Bi<sub>2</sub>O<sub>2</sub>S (bismuth oxysulfide) (I4/mmm, tetragonal) by r²SCAN+rVV10 -> minimum optical phonon frequency at q = 0 35 cm⁻¹, highest phonon frequency at Γ with the non-analytical term correction 538 cm⁻¹, average polar-mode frequency ⟨ω⟩ 36 cm⁻¹
Pb<sub>2</sub>OsC<sub>6</sub>N<sub>6</sub> (P-3, trigonal) by r²SCAN+rVV10 (remark: without LO-TO splitting) -> top zone-centre optical mode 2181 cm⁻¹
InS (indium monosulfide) (Pbca, orthorhombic) by r²SCAN+rVV10 -> net magnetic moment μ 0.00 Bohr magnetons per atom
Ru<sub>2</sub>YbSi<sub>2</sub> (I4/mmm, tetragonal) by DFT-r2SCAN -> volume 16.5 Å^3/atom
NbNBr<sub>2</sub> (Imm2, orthorhombic) by DFT-HSE06 -> theoretical band gap 1.40 eV
Na5Li4Ta3S12 (Pmn21) by DFT-r2SCAN -> largest shear component of the piezoelectric tensor d<sub>ij</sub> 88.9 pC/N, maximum thickness-shear mode (TSM) coupling k² 35.6 %
NaCl-type tin selenide by DFT-r2SCAN -> ΔE<sub>f</sub> -0.41 eV per atom; vs experiment: SnSe (Pnma): formation enthalpy = -88.7 kJ/mol (298.15 K)
V<sub>2</sub>ScK<sub>2</sub>RbO<sub>8</sub> (P-3m1, trigonal) by r²SCAN, of the electrons alone, at long wavelengths -> RI 1.834, Δn 0.035
cesium cadmium fluoride (CsCdF3) (No. 194) by DFT-HSE06 -> theoretical band gap 6.17 eV
Lu<sub>2</sub>CN<sub>2</sub>Br<sub>4</sub> (C2/m, monoclinic) by r²SCAN+D4 -> theoretical density 5.13 g/cm^3, ΔE vs. competing phases 59 meV/atom
HfGaTe (P4/nmm, tetragonal) by the learned potential PET-MAD, at its own relaxed structure and not DFT's -> MLIP-relaxed volume 21.27 Å^3/atom, MLIP formation energy (MLIP-relaxed structures) -0.673 eV per atom, MLIP energy above competing phases (MLIP-relaxed structures) 79 meV/atom
calcite-type scandium borate (R-3c, rhombohedral), temperature: 300, grain: 20 by Boltzmann equation in r²SCAN -> average lattice thermal conductivity at 300 K from the Boltzmann transport equation with r2SCAN 17.94 W/(m K), smallest eigenvalue of the κ<sub>L</sub> tensor at 300 K (r2SCAN-BTE) 17.18 W/(m K), r2SCAN Boltzmann-transport lattice thermal conductivity anisotropy (highest/lowest direction) at 300 K 1.07, mean relative phonon linewidth at 300 K (BTE, r2SCAN) 1.1 %, off-diagonal share of the lattice thermal conductivity at 300 K from r2SCAN Boltzmann transport 2 %, lattice contribution to the thermal conductivity κ<sub>lat</sub> (300 K, 20 nm grains, r2SCAN) 7.5 W/(m K); vs experiment: thermal conductivity = 23 W/(m K) (along c, 300 K, absolute steady-state longitudinal heat flow)